Simulation summary

When Hf4ZrSe10 (space group C2/m) is calculated with r2SCAN, the m_h* (harmonic average over directions) is 0.541 m_e.
We ran PET-MAD-S 1.6 (machine-learned potential) on SnSi₃Ge₄ (space group #215) and found that its Hill shear modulus is 37.94 GPa, its Young's modulus (Voigt–Reuss–Hill average) is 96.44 GPa and its ΔE_mix vs. F4̄3m SnGe and F4̄3m SiGe is 42.15 meV per atom.
We ran PBEsol on Pd₃B (space group #62) and found that its formation energy per atom is -0.29 eV/atom.
When a V_Sb (q = 0) center in AlSb (32-atom cell) is calculated with HSE06+D3(BJ), the highest spin magnetic moment among all atomic sites is 0.046 Bohr magnetons.
We ran PBEsol on TiIn₃ (space group #44) and found that its mean atomic volume is 21.1 Å³ per atom.
When a Si_Pt (q = 0) center in orthorhombic PtSi (space group #62) (32-atom cell) is calculated with optB88-vdW, the mean density of states in a window of roughly ±0.4 eV centred on E_F is 0.284 states/eV per atom.
When an In_P (q = 0) center in In₃AlGa₂P₃As₃ (space group #157) (36-atom cell, from the pure elements) is calculated with PBE, the formation energy E_f is 2.29 eV.
We ran PBE on a Ga_Fe center in FeCoSi₄ (space group #166) (1 in 4) (remark: doubtful) and found that its average nearest-neighbor distance at the 8-coordinate dopant site is 2.520 Å.
We ran r2SCAN+D3(BJ) on a sheet of AlSe (space group C2/m) (3 layers) and found that its mean nearest-neighbour distance is 2.448 Å, its separation of the outermost nuclei along the surface normal is 14.40 Å and its average layer spacing d_avg is 5.617 Å.
When scheelite-type HfGeO₄ is calculated with LDA (remark: doubtful: it includes the strain energy of another functional's geometry), the formation energy per atom is -2.98 eV/atom.
We ran MACE-MPA-0 (machine-learned potential) on a neutral C interstitial in Si3C (space group P3m1) (36-atom cell, Si-rich) and found that its formation energy E_f is 0.39 eV.
When the (11-20) surface of InGaS3 (space group R3c) (12.7 Å film) is calculated with HSE06@PBE, the calculated band gap is 2.44 eV. In the lab, bulk InGaS3 (P61) shows a band gap of 2.73 eV (imaging spectroscopic ellipsometry).
When a (112̄0)-oriented H-phase Ti₂AlC surface (7.7 Å film) is calculated with r2SCAN (remark: doubtful: it includes the strain energy of another functional's geometry), the γ_surf is 2.58 J/m².
When Ba₂ZrSnO₆ (space group #225) is calculated with PW91, the calculated band gap is 4.00 eV. Experiment gives BaZr0.5Sn0.5O3 (alloy, Pm-3m) a band gap of 4.2 eV (UV-vis diffuse reflectance at room temperature).
When a freestanding sheet of BiSbI₆ (space group #146) (1 layer) is calculated with revPBE+D3, the conduction-band effective mass is 0.42 m_e.
When WS₃ (space group #130) is calculated with r2SCAN, the calculated band gap is 1.08 eV.